Compound; Space group; Case; measured; Method; Remark; Result
ordered Mg₀.₇₅Zn₀.₂₅O; Cmmm; -; -; DFT (PBE); -; V/N 10 A^3/atom
Ru₂Co₃Ni₃; P4mm; -; -; DFT (PBEsol); -; V/N 11 A^3/atom
PbSn₂SSe₂; P-3m1; -3.6% biaxial (11-20) strain at constant perpendicular cell length; -; DFT (PBEsol); -; calculated band gap Eg 0.0 eV
BiTaTe₄; Pmn2₁; -; -; PBE+D3(BJ); -; V/N 31 A^3/atom
Fe₂CoAs₃; Pm; -; -; DFT (PBE); -; maximum site-projected spin moment 0.990 Bohr magnetons
CoNiAs2; P-3m1; -1.6% uniaxial strain along [11-20]; -; DFT (PBE); -; "a-axis length 3.615 angstrom; c lattice constant 5.033 angstrom; crystallographic density Dx 7.893 g/cm3; average nearest-neighbor distance ⟨dNN⟩ 2.412 angstrom; shortest center-to-vertex distance in the Ni coordination polyhedron 2.450 angstrom; maximum first-shell Ni–neighbour separation r_max 2.517 angstrom"
rock-salt SiC; Fm-3m; +3.6% uniaxial strain along [111]; -; r2SCAN meta-GGA; -; "electronic DOS in a window of about ±0.2 eV centered on the Fermi energy 0.152 states/eV per atom; avg. Fermi velocity vF 6.223 10⁵ m/s"
hexagonal close-packed elemental ruthenium; -; (10-10) in-plane biaxial strain of -1.5%; unstrained Ru (P63/mmc): volume = 13.57 Å³/atom (diffraction); GFN1-xTB (tight binding); -; V/N 14 A^3/atom
CSi9; I-4; -; -; DFT (PBEsol); without LO-TO splitting; highest Γ-point phonon frequency 695 1/cm
HfNb₂Mo₃N₆; P-6m2; P-6m2 atomic arrangement with 33% mixed pairs; -; DFT (PBE); doubtful: it includes the strain energy of another functional's geometry; relative energy vs. P3m1 ordering 9.119 meV atom⁻¹
GaBP₂; R3m; -; -; PBE+D3; -; "hole conductivity effective mass (directional harmonic mean) 0.260 mₑ; shear modulus (VRH average) 81.27 GPa; E_Hill 194.4 GPa; elastic modulus C11 207.0 GPa; elastic modulus C12 49.23 GPa"
SnSSe; Cm; -; SnSSe (alloy, P-3m1): band gap = 1.59 eV (nanostructure, diffuse reflectance); HSE06@PBE; doubtful: the k-points may have missed a band edge, or a crossing of bands; calculated band gap Eg 1.3 eV